NaLiPdSe2 (space group Cmc2_1) was studied in r²SCAN, where its static εr equals 14.

Within r²SCAN+rVV10, Rb2AtI6Br (space group P1) is found to have a static εr of 12.

Within r²SCAN, 2H-LiTaS2 is found to have a static εr of 14.

CaHF (calcium hydride fluoride) (space group F-43m) was studied in r²SCAN, where its static εr equals 8.

Ac2MgThO6 (space group P2_1/c) was studied in r²SCAN, where its static εr equals 24.

Cs2PdI6 (space group I4/mmm) was studied in r²SCAN+rVV10, where its static εr equals 45.

matlockite (lead chlorofluoride) (space group P4/nmm) was studied in r²SCAN+rVV10, where its static εr equals 35.

In experiments on CaSnO3 (Pnma), the static permittivity is 14 (ceramic). orthorhombic calcium stannate was studied in r²SCAN, where its static εr equals 16.

ScOI (space group C2/m) was studied in r²SCAN+rVV10, where its static εr equals 16.

Within r²SCAN+rVV10, K3AgBr4 (space group R3m) is found to have a static εr of 5.

UTi2TeO10 (space group C2/c) was studied in r²SCAN, where its static εr equals 29.

Within r²SCAN, NaLiWO4 (space group Cmcm) is found to have a static εr of 6.

Within r²SCAN, Na2AuAs (space group Cmcm) is found to have a static εr of 21.

Within r²SCAN+rVV10, Nd3AgSiS7 (space group P63) is found to have a static εr of 14.

Within r²SCAN+rVV10, alpha-RbN3 (space group I4/mcm) is found to have a static εr of 5.

BeSnF4 (space group P2_1/m) was studied in r²SCAN, where its static εr equals 10.

Within r²SCAN+rVV10, demicheleite-(I) (BiSI) (space group Pnma) is found to have a static εr of 33.

Within r²SCAN+rVV10, Rb2CdSiTe4 (space group I-42m) is found to have a static εr of 9.

Experiment gives GeS (Pnma) a static permittivity of 25.1 (along c). orthorhombic germanium monosulfide (space group Pnma) was studied in r²SCAN+rVV10, where its static εr equals 18.

Within r²SCAN, KHCO3 (potassium bicarbonate) (space group P1) is found to have a static εr of 5.

Na3Sm2(BO3)3 (space group Amm2) was studied in r²SCAN, where its static εr equals 12.

Within r²SCAN, Ag2AlBS4 (space group I-4) is found to have a static εr of 8.

Within r²SCAN+rVV10, KICl (space group I4/mmm) is found to have a static εr of 8.

Within r²SCAN, KAlO2 (space group I-42d) is found to have a static εr of 8.

Na3Li2IO6 (space group C2/m) was studied in r²SCAN, where its static εr equals 6.

LiAl(CN2)2 (space group C2/c) was studied in r²SCAN, where its static εr equals 10.

BaBeSiO4 (space group Cm) was studied in r²SCAN, where its static εr equals 9.

CaTiF6 (calcium hexafluorotitanate) (space group Fm-3m) was studied in r²SCAN, where its static εr equals 6.

Na3NbO4 (space group R3m) was studied in r²SCAN, where its static εr equals 16.

Measurements on CdI2 (phase not stated) find a static permittivity of 12.9 (in the basal plane, infrared reflectivity). Within r²SCAN, 2H-cadmium iodide (space group P-3m1) is found to have a static εr of 10.

Li2Br3O2(ClO2) (space group P1) was studied in r²SCAN+rVV10, where its static εr equals 7.

In experiments on WO3 (P21/c), the static permittivity is 300. WO3 (tungsten(VI) oxide) (space group P31m) was studied in r²SCAN, where its static εr equals 26.